DFT results

RPBE run on BaAu2 [P6/mmm] finished: unit-cell parameter a = 4.948 Å, unit-cell parameter c = 4.323 Å [experiment: a = 4.804, c = 4.119 Å]